Calculated properties

Calculations on AcS₈Ti₄ in #166 with hybrid DFT (HSE06) yield a calculated electronic band gap of 0.0 eV.
With hybrid DFT (HSE06), we obtain for Ba₄Fe₃O₁₀ in #64 a calculated electronic band gap of 1.0 eV.
With GW (G₀W₀@r2SCAN), we obtain for Ag₂GeMgSe₄ in #82 a calculated electronic band gap of 1.9 eV.
Calculations on a statistically disordered mixed crystal of Lu₂Ru₀.₇₅Sn₁.₂₅O₇ in #227 with hybrid DFT (HSE06) yield a calculated electronic band gap of 2.3 eV.
Calculations on kesterite Ag₂SnTe₄Zn with GW (G₀W₀@r2SCAN) yield a calculated electronic band gap of 1.0 eV.
Calculations on a statistically disordered mixed crystal of CdₓZn₁₋ₓSnAs₂ (x = 0.35) in #122 with hybrid DFT (HSE06) yield a calculated electronic band gap of 0.6 eV.
Calculations on CaCuO₄Rh in #15 with r2SCAN+U yield a calculated electronic band gap of 0.0 eV.
Calculations on CuHgInTe₃ in #8 with GW (G₀W₀@HSE06) yield a calculated electronic band gap of 0.7 eV.
With GW (G₀W₀@r2SCAN), we obtain for stannite BeCu₂S₄Sn a calculated electronic band gap of 1.1 eV.
With GW (G₀W₀@r2SCAN), we obtain for delafossite LaCuO2 in R-3m a calculated electronic band gap of 4.2 eV.
Calculations on AgCuHgS₄Sn in #82 with GW (G₀W₀@HSE06) yield a calculated electronic band gap of 1.0 eV.
With DFT (r2SCAN), we obtain for GeIrMgO₆ in #163 a calculated electronic band gap of 0.5 eV.
Calculations on Cu₂S₃SeSnZn in #1 with GW (G₀W₀@r2SCAN) yield a calculated electronic band gap of 1.0 eV.
Calculations on wurtzite-stannite CdCu₂GeS₄ in #31 (based on the r2SCAN crystal structure) with G₀W₀@r2SCAN, plus r2SCAN's shift by spin-orbit coupling yield a calculated electronic band gap of 1.6 eV. In the lab, it shows a band gap of 2.05 eV (orthorhombic wurtzite-like, quoted from earlier experiment).
Calculations on O₂₁Pb₄Se₆V₂ in #43 (based on the r2SCAN crystal structure) with G₀W₀@HSE06 yield a calculated electronic band gap of 4.5 eV.
Calculations on chalcopyrite AgGaS₂ (based on the r2SCAN crystal structure) with G₀W₀@r2SCAN yield a calculated electronic band gap of 2.6 eV. Experimentally, it has a band gap of 2.7 eV (77 K, photoluminescence excitation).
With GW (G₀W₀@HSE06), we obtain for Cu₂GeSTe₃Zn in #8 a calculated electronic band gap of 0.8 eV.
With DFT (r2SCAN), we obtain for URuSi in Pnma a calculated electronic band gap of 0.0 eV.
Calculations on F₃₁Sr₇Y₆ in #146 with hybrid DFT (HSE06) yield a calculated electronic band gap of 1.7 eV.
Calculations on LaO₆Rh₂Sr in #31 with hybrid DFT (HSE06) yield a calculated electronic band gap of 0.5 eV.
Calculations on half-Heusler DyNiSb (based on the r2SCAN crystal structure) with G₀W₀@HSE06 (remark: 4f levels left out) yield a calculated electronic band gap of 0.7 eV. In experiments on it, the band gap is 0.13 eV (quoted experiment).
Calculations on Ce₃Na₅Se₈ in #166 with hybrid DFT (HSE06) yield a calculated electronic band gap of 1.4 eV.
With GW (G₀W₀@r2SCAN), we obtain for tetragonal scheelite BiVO4 in I41/a a calculated electronic band gap of 3.3 eV.
Calculations on BaCr₂InO₈ in #147 with hybrid DFT (HSE06) yield a calculated electronic band gap of 0.5 eV.